Task: estimate the HSE06 hybrid DFT result for ZrRuNiGa (F4̄3m, cubic).
Answer: atomic volume 14.7 Å³ per atom

Q: What does PET-OMat-S (machine-learned potential) give for NaInS₂ (P3̄m1, trigonal) (remark: without LO-TO splitting)?
A: The highest-frequency Γ mode without LO–TO splitting is 272 1/cm.
In experiments on NaInS2 (rhombohedral layered, R-3m), the highest zone-centre phonon is 293 cm⁻¹ (film, 300 K, Raman).

Q: What does HISS+SOC give for Ga₄AlN₄As (I4̄m2, tetragonal)?
A: The electronic DOS in a window of about ±0.2 eV centered on the Fermi energy is 0.025 states/eV per atom.

Q: What does HSE06 hybrid DFT give for MoTe₂ (P6₃mc, hexagonal) (remark: doubtful: it includes the strain energy of another functional's geometry)?
A: The E − E_2H is 5.53 meV atom⁻¹.

Q: What does SCAN give for ordered Zn₀.₂₅Cd₀.₂₅Hg₀.₅Se₀.₂₅Te₀.₇₅ (Pmm2, orthorhombic) (remark: doubtful: it includes the strain energy of another functional's geometry)?
A: The ΔE_f is -0.34 eV/atom.

Q: What does DFT-LDA give for BeCN₂ (I4̄2d, tetragonal) (P = 3 GPa)?
A: The calculated band gap is 4.25 eV.

Task: estimate the HSE06 hybrid DFT result for Ba₂GeO₄ (I4/mmm, tetragonal).
Answer: calculated lowest direct band-gap energy E_dir 4.563 eV

Q: What does HSE06 hybrid DFT give for ordered Rb₀.₅K₀.₅AsF₄ (C2, monoclinic)?
A: The calculated band gap is 6.22 eV.